First-principles data

Formula  Symmetry  Theory  Result  observed
K2PtTe2  Immm  DFT (PBE)  mass density 5.21 g cm⁻³; ΔE vs. competing phases -34 meV atom⁻¹; cohesive energy (E_coh) 3.24 eV/atom  -
BeSiO3  Aem2  DD-r2SCANH  smallest vertical gap relative to the band gap Eg, both from DD-r2SCANH 0.19 eV  -
AgTaSe3  Cmcm  DFT (r2SCAN)  calculated energy gap 0.00 eV  -
Pd2CuSn  Pmma  DFT (r2SCAN)  cell volume per atom 15.4 Å³/atom  -
Cs5BiO5  Cm  DFT (r2SCAN)  formation enthalpy -1.32 eV/atom  -
LiMn2Ir4Si2  I4/mmm  DFT (r2SCAN)  highest magnetic moment on any atom 3.59 Bohr magnetons; saturation magnetization 0.00 T; magnitude of the spin polarization at the Fermi level 0.0 %; lowest energy among non-FM spin configurations, referenced to FM -241.7 meV per magnetic atom  -
CaY2ZrO6  R3  DFT (PBEsol)  cell volume per atom 13.8 Å³/atom  -
Gd2NiO4  I4/mmm  DFT (PBE)  highest magnetic moment on any atom 6.78 Bohr magnetons; saturation magnetization 0.00 T; magnitude of the spin polarization at the Fermi level 0.0 %; lowest energy among non-FM spin configurations, referenced to FM -12 meV per magnetic atom  -
β-AgI  -  HSEsol  calculated energy gap 2.38 eV  band gap 2.8 eV
Sn2Sb4Te5  R-3m  DFT (PBE)  cell volume per atom 32.9 Å³/atom  -
CaTh2Ni2  P6_3/mmc  r2SCAN+rVV10  net magnetization 0.12 μB per atom  -
Cu2AlBS4  Pmn2_1  hybrid DFT (HSE06)  calculated minimum direct band gap 2.83 eV  -